Computed values

CoPdGe2 [P21], lattice parameters set to RuPdGe2 values
functional: DFT-LDA
DOS within ~0.2 eV of EF: 0.518 states/eV per atom

Hf2GeSiTe2 [P-4m2]
functional: GGA-PBE
remark: doubtful: it relaxed to a cell whose proportions differ from the given one's by over 8%
DOS within ~0.2 eV of EF: 0.234 states/eV per atom

TiSnTe4 [P2/m], under 4 GPa
functional: PBE+D3(BJ)
DOS within ~0.2 eV of EF: 0.539 states/eV per atom

La3Sn7 [Cmmm]
functional: GGA-PBEsol
DOS within ~0.2 eV of EF: 0.527 states/eV per atom

CuS [P42/mmc], uniaxial [100] strain of +1.6%, laterally clamped
functional: GGA-PBEsol
DOS within ~0.2 eV of EF: 0.383 states/eV per atom
average electron speed at the Fermi level: 6.342 10⁵ m/s
energy difference ΔE with respect to the unstrained lattice: 0.856 meV atom⁻¹

CdI2-type FeBr2 [P-3m1]
functional: GGA-PBE
DOS within ~0.2 eV of EF: 0.879 states/eV per atom
average electron speed at the Fermi level: 1.370 10⁵ m/s
spin polarisation of the electronic states near the Fermi level: -100 %
max. atomic spin moment ms: 3.476 Bohr magnetons
measured: ordered moment 4.4 μB (hexagonal, for Fe, neutron diffraction)

ReSSe [P-6m2]
functional: PBE+D3(BJ)
DOS within ~0.2 eV of EF: 0.874 states/eV per atom

MnP-type IrSi [Pnma]
functional: r²SCAN
DOS within ~0.2 eV of EF: 0.346 states/eV per atom

LaIrGe3 [I4mm], under 6 GPa
functional: LDA (VWN)
DOS within ~0.2 eV of EF: 0.312 states/eV per atom

CrCo3Tl2Se4 [P-4m2], +1.2% [110]/[001] shear strain
functional: DFT-LDA
remark: doubtful
DOS within ~0.2 eV of EF: 0.527 states/eV per atom
spin polarisation of the electronic states near the Fermi level: 39.42 %
max. atomic spin moment ms: 2.538 Bohr magnetons

TiV2 [Fd-3m], +0.75% [111] uniaxial strain
functional: r²SCAN
DOS within ~0.2 eV of EF: 2.688 states/eV per atom
energy difference ΔE with respect to the unstrained lattice: -0.202 meV atom⁻¹
uniaxial stress σ (positive in tension): -0.479 GPa

Pd2SeTe [P-6m2], -1% biaxial strain in the (0001) plane
functional: PBE+SOC
DOS within ~0.2 eV of EF: 0.546 states/eV per atom

D019 Fe3Sn [P63/mmc], spin-paired calculation
functional: AM05
DOS within ~0.2 eV of EF: 3.071 states/eV per atom

VNbO4 [Cmmm], (001) in-plane biaxial strain of +3.6%, no out-of-plane cell relaxation
functional: GGA-PBEsol
DOS within ~0.2 eV of EF: 0.524 states/eV per atom
spin polarisation of the electronic states near the Fermi level: 80.31 %
max. atomic spin moment ms: 1.543 Bohr magnetons
energy difference ΔE with respect to the unstrained lattice: 39.09 meV atom⁻¹
⟨σ∥⟩ (tension positive): 15.13 GPa

MnFePtCo [P4mm]
functional: GGA-PBE
DOS within ~0.2 eV of EF: 0.685 states/eV per atom
average electron speed at the Fermi level: 3.266 10⁵ m/s
spin polarisation of the electronic states near the Fermi level: -53.10 %
max. atomic spin moment ms: 3.419 Bohr magnetons

fcc Co
functional: r²SCAN
DOS within ~0.2 eV of EF: 0.658 states/eV per atom
average electron speed at the Fermi level: 5.413 10⁵ m/s
max. atomic spin moment ms: 1.950 Bohr magnetons
measured: Co (cubic close-packed (fcc), nanocrystalline, Fm-3m): ordered moment 1.8 μB (film, 21.6 nm, for Co, 300 K, SQUID magnetometry)

Zr2CN [R-3m]
functional: RPBE
DOS within ~0.2 eV of EF: 0.264 states/eV per atom
average electron speed at the Fermi level: 8.008 10⁵ m/s

GaVCSn [P3m1]
functional: DFT-LDA
DOS within ~0.2 eV of EF: 0.631 states/eV per atom
average electron speed at the Fermi level: 2.537 10⁵ m/s
spin polarisation of the electronic states near the Fermi level: 12.89 %
max. atomic spin moment ms: 0.263 Bohr magnetons

PdPt5Ge3 [Amm2], under 4 GPa
functional: GGA-PBEsol
DOS within ~0.2 eV of EF: 0.224 states/eV per atom

Ti2SeS [Pmm2], +2.4% biaxial strain in the (010) plane
functional: DFT-LDA
remark: doubtful
DOS within ~0.2 eV of EF: 0.197 states/eV per atom

Au3CuSn4 [P2/m], biaxial ε∥ = -0.8%, (010) plane
functional: r²SCAN
DOS within ~0.2 eV of EF: 0.315 states/eV per atom
energy difference ΔE with respect to the unstrained lattice: 1.047 meV atom⁻¹
⟨σ∥⟩ (tension positive): -0.970 GPa

Hf2CN [R-3m], biaxial ε∥ = +1%, (0001) plane
functional: LDA+SOC
DOS within ~0.2 eV of EF: 0.231 states/eV per atom
average electron speed at the Fermi level: 8.771 10⁵ m/s

MoTiTe4 [P-6m2]
functional: rev-vdW-DF2
DOS within ~0.2 eV of EF: 0.339 states/eV per atom

MnCoPt3Pd3 [P-4m2], -1.2% [001] uniaxial strain
functional: GGA-PBE
DOS within ~0.2 eV of EF: 1.155 states/eV per atom
spin polarisation of the electronic states near the Fermi level: -25.38 %
max. atomic spin moment ms: 3.856 Bohr magnetons
energy difference ΔE with respect to the unstrained lattice: 0.915 meV atom⁻¹
uniaxial stress σ (positive in tension): -1.533 GPa